[HSE] AuNi5 (space group P4/mmm, #123): density of states within about 0.2 eV of the Fermi level = 0.369 states/eV per atom, spin polarisation near the Fermi level = -41.91 %, largest spin moment on one atom = 1.130 μB
[MVS] BiHgSbSn (space group R3m, #160): density of states within about 0.2 eV of the Fermi level = 0.240 states/eV per atom, mean Fermi velocity = 4.860 10⁵ m/s
[r²SCAN] Mo2Nb2CN3 (space group Pmm2), on the lattice of Ta2Nb2CN3: density of states within about 0.2 eV of the Fermi level = 0.281 states/eV per atom
[DFT-LDA] IrPt (space group R-3m): density of states within about 0.2 eV of the Fermi level = 1.263 states/eV per atom, mean Fermi velocity = 4.576 10⁵ m/s
[r²SCAN] MgNi2Zr (space group Fm-3m, #225): density of states within about 0.2 eV of the Fermi level = 0.688 states/eV per atom, mean Fermi velocity = 4.850 10⁵ m/s
[rev-vdW-DF2] AgIn (space group P6_3/mmc, #194): density of states within about 0.2 eV of the Fermi level = 0.440 states/eV per atom, mean Fermi velocity = 10.44 10⁵ m/s
[DFT-LDA] AlAu5 (space group P4/mmm, #123): density of states within about 0.2 eV of the Fermi level = 0.270 states/eV per atom
[AM05+SOC] CMoNRu (space group Amm2, #38): density of states within about 0.2 eV of the Fermi level = 0.468 states/eV per atom
[GGA-PBEsol] AuSnSrZn2 (space group Imm2, #44): density of states within about 0.2 eV of the Fermi level = 0.437 states/eV per atom, shear modulus (Hill average) = 25.83 GPa, Young's modulus (Hill average) = 68.39 GPa, Drude plasma energy (mean over directions) = 5.575 eV, resistivity times mean free path, ρλ (mean over directions) = 12.71 10⁻¹⁶ Ω m², Poisson's ratio (Hill average) = 0.324
[r²SCAN] IrNb2Pt5 (space group I4/mmm, #139): density of states within about 0.2 eV of the Fermi level = 0.910 states/eV per atom
[HSEsol] Ga3HfZn3 (space group R-3m, #166), with the lattice vectors of VZn3Ga3: density of states within about 0.2 eV of the Fermi level = 0.200 states/eV per atom
[GGA-PBEsol] GaNi2Pd (space group P4/mmm, #123), under biaxial strain of -0.8% in the (110) plane: density of states within about 0.2 eV of the Fermi level = 0.910 states/eV per atom, mean Fermi velocity = 2.579 10⁵ m/s, spin polarisation near the Fermi level = -39.39 %, largest spin moment on one atom = 0.333 μB, energy relative to the unstrained cell = 1.725 meV/atom, mean in-plane stress, positive in tension = -2.755 GPa
[TM] Cu2Sc3Zn3 (space group P-62m, #189), with the lattice vectors of Sc3Pd2Zn3: density of states within about 0.2 eV of the Fermi level = 0.882 states/eV per atom
[DFT-LDA] iron monoaluminide (FeAl) (space group Pm-3m, #221): density of states within about 0.2 eV of the Fermi level = 1.042 states/eV per atom, mean Fermi velocity = 3.280 10⁵ m/s, spin polarisation near the Fermi level = -74.13 %, largest spin moment on one atom = 0.749 μB [observed: ordered moment = 0 μB (for Fe)]
[r2SCAN+SOC] Ag5Ge (space group C2/m, #12): density of states within about 0.2 eV of the Fermi level = 0.287 states/eV per atom
[r2SCAN+SOC] Al3Pd2Y (space group P6/mmm, #191), under biaxial strain of -1.5% in the (10-10) plane: density of states within about 0.2 eV of the Fermi level = 0.394 states/eV per atom, energy relative to the unstrained cell = 6.563 meV/atom, mean in-plane stress, positive in tension = -3.991 GPa
[HSE] ordered Ta0.5Nb0.5Au4 (space group Cmmm, #65): density of states within about 0.2 eV of the Fermi level = 0.353 states/eV per atom
[r2SCAN+SOC] ordered W0.75Mo0.25 (space group P4/nmm, #129), with the lattice vectors of Ta3Mo (remark: doubtful): density of states within about 0.2 eV of the Fermi level = 0.425 states/eV per atom
[GGA-PBEsol] Ga2LaMgNi2 (space group P-3m1, #164): density of states within about 0.2 eV of the Fermi level = 0.619 states/eV per atom, shear modulus (Hill average) = 39.93 GPa, Young's modulus (Hill average) = 104.6 GPa, elastic constant C11 = 172.8 GPa, elastic constant C12 = 64.33 GPa, elastic constant C13 = 54.82 GPa
[DFT-LDA] tau-manganese aluminum (remark: doubtful: it relaxed to a cell whose proportions differ from the given one's by over 8%): density of states within about 0.2 eV of the Fermi level = 0.626 states/eV per atom, mean Fermi velocity = 4.217 10⁵ m/s, spin polarisation near the Fermi level = -40.06 %, largest spin moment on one atom = 1.982 μB [observed: MnAl (τ, P4/mmm): ordered moment = 1.94 μB (for Mn)]
[DFT-LDA] ordered Ga0.6In0.4Bi (space group I-4m2, #119), under biaxial strain of +1.6% in the (100) plane: density of states within about 0.2 eV of the Fermi level = 0.109 states/eV per atom, energy relative to the unstrained cell = 3.942 meV/atom, mean in-plane stress, positive in tension = 1.160 GPa
[r2SCAN+rVV10] ordered WGe0.5Si1.5 (space group Amm2, #38): density of states within about 0.2 eV of the Fermi level = 0.079 states/eV per atom
[DFT-LDA] NbNi2 (space group Cmcm, #63): density of states within about 0.2 eV of the Fermi level = 0.745 states/eV per atom
[WC] Cu3Au-type Ir3V, +3% axial strain in the [001] direction: density of states within about 0.2 eV of the Fermi level = 0.589 states/eV per atom, mean Fermi velocity = 4.612 10⁵ m/s, uniaxial stress, positive in tension = 12.30 GPa
[BEEF-vdW] GePtTa (space group P2_1/m, #11): density of states within about 0.2 eV of the Fermi level = 0.418 states/eV per atom
[LDA (VWN)] IrV5 (space group Cmmm, #65): density of states within about 0.2 eV of the Fermi level = 0.657 states/eV per atom
[HSE] Ca2InPd (space group P4/mmm, #123): density of states within about 0.2 eV of the Fermi level = 0.379 states/eV per atom
[revTPSS] AgCuGe2Sr (space group I-4m2, #119): density of states within about 0.2 eV of the Fermi level = 0.304 states/eV per atom
[DFT-LDA] BiTiZn (space group I4/mmm, #139): density of states within about 0.2 eV of the Fermi level = 0.688 states/eV per atom
[r²SCAN] Cu3Ti-type Cu3Sn, (001) plane strained biaxially by +1.6%, remaining dimensions unchanged: density of states within about 0.2 eV of the Fermi level = 0.260 states/eV per atom, energy relative to the unstrained cell = 6.056 meV/atom, mean in-plane stress, positive in tension = 4.167 GPa
[DFT-LDA] AsInN2Ti4 (space group P-6m2, #187), with the lattice vectors of Ti4AuInN2: density of states within about 0.2 eV of the Fermi level = 0.611 states/eV per atom
[DFT-LDA] La2RuZn3 (space group R-3m, #166): density of states within about 0.2 eV of the Fermi level = 0.791 states/eV per atom